Simulation summary

According to r2SCAN+rVV10, gamma-indium(III) selenide has an elastic shear modulus of 13.8 GPa, an E of 35.5 GPa, a Poisson's ratio σ of 0.29, a mass density of 5.37 g/cm³, a bulk modulus B of 27.6 GPa and a universal elastic anisotropy (AU) of 0.05. Experimentally, In2Se3 (P61) has a bulk modulus of 28.2 GPa (powder, synchrotron X-ray diffraction to 3 GPa). Experimentally, In2Se3 (phase not stated) has a density of 5.67 g/cm³ (300 K). According to DFT (r2SCAN), Sr3Ga4Sn4 (Immm) has an avg. Im ε_inter for λ from 800 to 2500 nm of 22. At the DFT (r2SCAN) level, Yb2PdGe6 (Amm2) shows an orbital-resolved DOS at EF for Yb 5d (eV⁻¹ per Yb atom) of 0.35, an orbital-resolved DOS at EF for Yb 4f (eV⁻¹ per Yb atom) of 1.38, an orbital-resolved DOS at EF for Pd 4d (eV⁻¹ per Pd atom) of 0.20, an orbital-resolved DOS at EF for Ge 4s (eV⁻¹ per Ge atom) of 0.026 and an orbital-resolved DOS at EF for Ge 4p (eV⁻¹ per Ge atom) of 0.29. At the r2SCAN+rVV10 level, Fr3NaCl4 (Amm2) shows an average net Bader charge per Fr atom of 0.86 e, an average net Bader charge per Na atom of 0.88 e and an average net Bader charge per Cl atom of -0.86 e. According to r2SCAN+U+rVV10, CdMnInCl5 (C2/c) has an energy above the hull (EAH) of 62 meV atom⁻¹ and a mass density of 3.48 g/cm³. At the r2SCAN+rVV10 level, La4BiSb2Se (P2/m) shows a DOS at EF with SOC of 0.30 per eV per atom. According to DFT (r2SCAN), La3Co3Bi (P21/m) has a nearest-neighbour Co–Co distance of 2.24 Å, a minimum lanthanum–cobalt bond distance d_min of 2.78 Å and a minimum lanthanum–bismuth bond distance d_min of 3.44 Å. According to DFT (r2SCAN), Bi3SbO7 (P-1) has a C44 of 50.9 GPa, a C55 of 62.4 GPa, a C66 of 39.1 GPa, a C14 of 5.5 GPa, a C15 of 0.4 GPa and a C16 of -14.3 GPa. At the hybrid DFT (HSE06) level, Rb2Pu2F7 (Cmmm) shows a calculated electronic band gap of 0.00 eV. According to DFT (r2SCAN), Cr2Pd6Au (Fmmm) has a DOS at EF with SOC of 0.93 per eV per atom. According to r2SCAN+U, Hg2Co3O8 (P-1) has a net magnetization of 0.08 μB/atom. At the DFT (r2SCAN) level, Y8C3OSe4 (R-3m) shows a calculated electronic band gap of 0.00 eV. At the DFT (r2SCAN) level, Sr4BiO7 (P21) shows a spin splitting between the valence band edges of 0.05 eV and a fully spin-polarised energy range at the bottom of the conduction band of 1.65 eV. At the DFT (r2SCAN) level, barium nonahydridorhenate (Cmcm) shows a minimum rhenium–hydrogen bond distance d_min of 1.65 Å and a minimum barium–hydrogen bond distance d_min of 2.73 Å. At the r2SCAN+rVV10 level, AgSn2Bi (R-3m) shows a volume per atom of 25.9 A^3/atom. According to DFT (r2SCAN), Cs2NaMn(CN)6 (P21/c) has a bulk modulus divided by modulus of rigidity of 2.81, a longitudinal wave speed cL of 3.37 km s⁻¹, a transverse acoustic velocity of 1.66 km s⁻¹, an average elastic wave velocity vm of 1.86 km s⁻¹, a θD of 204 K and a theoretical minimum κL of 0.50 W/m·K. According to hybrid DFT (HSE06), TaVW2S8 (Pmm2) has a calculated electronic band gap of 0.00 eV. According to DFT (r2SCAN), HfMn6Si6 (P6/mmm) has an elastic shear modulus of 133 GPa, an E of 320 GPa, a Poisson's ratio σ of 0.20, a mass density of 6.71 g/cm³, a bulk modulus B of 177 GPa and a universal elastic anisotropy (AU) of 0.12. According to DFT (r2SCAN), SrRhAgP (P4/nmm) has an imaginary part of the interband dielectric function at 3 eV of 6.2 and an imaginary part of the interband dielectric function at 5 eV of 4.8. According to r2SCAN+U shifted to the HSE06 gap, CsCeCu2Cl8 (C2/m) has a calculated absorption onset relative to the band gap of 0.00 eV, a direct absorption onset at α = 10 μm⁻¹ of 2.19 eV, a direct optical absorption coefficient α at λ = 589 nm of 0.00 per μm and an ideal solar cell efficiency η (thickness L = 0.5 μm, direct absorption) of 10.8 %. According to DFT (r2SCAN), Ta4Ir5Zn (P4/mmm) has a bulk modulus of 272 GPa. According to r2SCAN+U, FeAlTeO6 (P-31c) has a volume per atom of 10.2 A^3/atom. According to r2SCAN with spin–orbit coupling, Ba2AgP (R3m) has a spin splitting of the valence band of 18 meV, a SOC-induced conduction-band spin splitting of 0.00 meV and a conduction-band spin-splitting constant α of 0.14 eV Å. At the DFT (r2SCAN) level, Ta6VAl (Pm-3) shows a V local moment of 1.14 Bohr magnetons. At the DFT (r2SCAN) level, Ba(BF4)3 (P63/m) shows a ΔEf of -3.10 eV/atom. According to DFT (r2SCAN), CaIrPdSn2 (P4/nmm) has a volume per atom of 22.1 A^3/atom. According to DFT (r2SCAN), Fr2KInF6 (Fm-3m) has an average net Bader charge per Fr atom of 0.94 e, an average net Bader charge per K atom of 0.89 e, an average net Bader charge per In atom of 2.16 e and an average net Bader charge per F atom of -0.82 e. At the r2SCAN+rVV10 shifted to the HSE06 gap level, Rb2TlVSe4 (I-42m) shows a n⊥c (λ = 589 nm) of 2.56 and a refractive index along the c axis at 589 nm of 3.45. At the DFT (r2SCAN) level, Sr2Pt4AlSi3 (P-4m2) shows a C11 of 177 GPa, a C12 of 71.4 GPa, a C13 of 112 GPa, a C33 of 170 GPa, a C44 of 61.5 GPa and a C66 of 14.9 GPa. According to r2SCAN+rVV10 shifted to the HSE06 gap, BaCaZnP2 (Cmc21) has a refractive index na at 589 nm of 3.39, a refractive index nb at 589 nm of 3.44 and a refractive index along the c axis at 589 nm of 3.24. At the DFT (r2SCAN) level, Hf3Co2Si3 (Cmcm) shows a DOS at EF with SOC of 0.51 per eV per atom and an E_coh (SOC) of 5.98 eV/atom. According to r2SCAN+rVV10, CsAcS2 (R-3m) has a C11 of 71.9 GPa, a C12 of 23.1 GPa, a C13 of 24.2 GPa, a C33 of 60.1 GPa, a C44 of 20.6 GPa and a C14 of 8.2 GPa.